DFT results

CaPdCd (space group Pnma), axes b < a < c; r2SCAN; unit-cell edge length a 7.282 Å; cell parameter along the b axis 4.310 Å; c 8.529 Å
planar-constrained hexagonal h-Al0.75Sc0.25N with 16.7% of the cations replaced by La, zero stress, one Al28Sc12La8N48 special quasirandom structure (SQS); LDA (remark: not checked against measurements); cell parameter a 3.541 Å; lattice parameter c 4.440 Å
perovskite cell of 4 SrTiO3 units with 1 of its titanium atoms replaced by zirconium, (111) film clamped to the lattice of SrRuO3, space group P1, pseudocubic axes a ≤ b ≤ c; r2SCAN+rVV10 (remark: not checked against measurements; for one orientation of the dopants); lattice parameter along the a axis 3.916 Å; unit-cell edge length b 3.924 Å; c 3.962 Å; V/Z 60.87 Å^3; average M–X–M angle between connected octahedra 167.0 °; maximum deviation of the cell angles from 90° 1.0 °
polar o-Hf0.5Zr0.5O2 with 18.8% of the cations replaced by Ti, zero stress, one Hf13Zr13Ti6O64 special quasirandom structure (SQS); r2SCAN (remark: not checked against measurements); cell parameter a 5.288 Å; cell parameter b 4.990 Å; lattice parameter c 5.044 Å
wurtzite AlN with Ca on 4.17% of the cation sites and Si on 4.17% of the cation sites, stress-free, one quasi-random Al44Ca2Si2N48 cell; HSE06 (remark: not checked against measurements); cell parameter a 3.124 Å; lattice parameter c 4.995 Å
GaN:Sc (layered hexagonal, planarity enforced, 41.7% of cation sites, adjacent (0001) planes filled sequentially), no external stress, supercell composition Ga28Sc20N48; PBEsol; cell parameter a 3.527 Å; lattice parameter c 4.406 Å
LaGa6 (space group P4/nbm); r2SCAN; unit-cell edge length a 6.083 Å; c 7.682 Å [experimental value: a = 6.104, c = 7.705 Å (X-ray diffraction)]
planar-constrained hexagonal h-Al0.83Sc0.17N with 12.5% of the cations replaced by Lu, zero stress, one Al34Sc8Lu6N48 special quasirandom structure (SQS); LDA (remark: not checked against measurements); cell parameter a 3.414 Å; lattice parameter c 4.266 Å
perovskite cell of 8 SrTiO3 units with 7 of its strontium atoms replaced by barium, one stress-free SQS supercell, R3m symmetry, a_pc ≤ b_pc ≤ c_pc; PBEsol (remark: not checked against measurements); lattice parameter along the a axis 3.978 Å; unit-cell edge length b 3.978 Å; c 3.978 Å; V/Z 62.94 Å^3; average M–X–M angle between connected octahedra 172.7 °; maximum deviation of the cell angles from 90° 0.1 °
wurtzite AlN with Ga on 83.3% of the cation sites, stress-free, one quasi-random Ga40Al8N48 cell; LDA; cell parameter a 3.141 Å; lattice parameter c 5.113 Å
ZB GaN containing zirconium dopants on 12.5% of cation sites and compensating cation vacancies at a site fraction of 4.17%, zero stress, one Ga40Zr6N48 special quasirandom structure (SQS); r2SCAN (remark: not checked against measurements); cell parameter a 4.547 Å
polar orthorhombic Hf0.5Zr0.5O2 (space group Pca2_1) with 3.12% of the cations replaced by Mg and 3.12% by W, zero stress, one Hf15Zr15MgWO64 special quasirandom structure (SQS); r2SCAN+rVV10 (remark: not checked against measurements); cell parameter a 5.245 Å; cell parameter b 5.030 Å; lattice parameter c 5.058 Å